With a learned potential, quasi-harmonic to first order, on a structure that the potential relaxed and DFT didn't, we obtain for Hf3ZrN4 (Pm-3m) an orientationally averaged coefficient of linear thermal expansion α at 300 K from a machine-learned interatomic potential of 6.1 ppm/°C, a mean α$_{L}$ (ML potential, 300–1000 K) of 7.2 ppm/°C, a Grüneisen parameter γ at 300 K (MLIP) of 1.82, a thermal pressure coefficient αK_T at 300 K (MLIP) of 5.09 MPa/K, an axial thermal expansivity along a at T = 300 K using a machine-learned force field of 6.1 ppm/°C and a b-axis CTE at 300 K (ML potential) of 6.1 ppm/°C.
With a learned potential, quasi-harmonic to first order, on a structure that the potential relaxed and DFT didn't, we obtain for TlSe-type TlInSe$_{2}$ an orientationally averaged coefficient of linear thermal expansion α at 300 K from a machine-learned interatomic potential of 25.6 ppm/°C, a Grüneisen parameter γ at 300 K (MLIP) of 1.71, a thermal pressure coefficient αK_T at 300 K (MLIP) of 2.54 MPa/K, an axial thermal expansivity along a at T = 300 K using a machine-learned force field of 30.0 ppm/°C, a b-axis CTE at 300 K (ML potential) of 30.0 ppm/°C and a coefficient of linear thermal expansion parallel to c at 300 K (machine learning force field) of 16.9 ppm/°C. In the lab, TlInSe2 (I4/mcm) shows a linear thermal expansion coefficient of 9.65 10⁻⁶/K (TlSe type, polycrystal, 290 K), a linear thermal expansion coefficient of 9.65 10⁻⁶/K (TlSe type, polycrystal, 290 K, one third of volume expansion coefficient) and a linear thermal expansion coefficient of 4 10⁻⁶/K (single crystal, along c, 290 K, capacitance dilatometry).
Calculations on manganese iron niobium oxide (Mn$_{2}$FeNbO$_{6}$) (R3) with a learned potential, quasi-harmonic to first order, on a structure that the potential relaxed and DFT didn't yield an orientationally averaged coefficient of linear thermal expansion α at 300 K from a machine-learned interatomic potential of 7.3 ppm/°C, a mean α$_{L}$ (ML potential, 300–1000 K) of 8.6 ppm/°C, a Grüneisen parameter γ at 300 K (MLIP) of 1.24, a thermal pressure coefficient αK_T at 300 K (MLIP) of 3.65 MPa/K, an axial thermal expansivity along a at T = 300 K using a machine-learned force field of 7.7 ppm/°C and a b-axis CTE at 300 K (ML potential) of 7.7 ppm/°C.
Calculations on tantalum tungsten boride (TaWB$_{2}$) (Amm2) with a learned potential, quasi-harmonic to first order, on a structure that the potential relaxed and DFT didn't yield an orientationally averaged coefficient of linear thermal expansion α at 300 K from a machine-learned interatomic potential of 5.4 ppm/°C, a mean α$_{L}$ (ML potential, 300–1000 K) of 6.4 ppm/°C, a Grüneisen parameter γ at 300 K (MLIP) of 1.77, a thermal pressure coefficient αK_T at 300 K (MLIP) of 5.14 MPa/K, an axial thermal expansivity along a at T = 300 K using a machine-learned force field of 4.6 ppm/°C and a b-axis CTE at 300 K (ML potential) of 6.7 ppm/°C.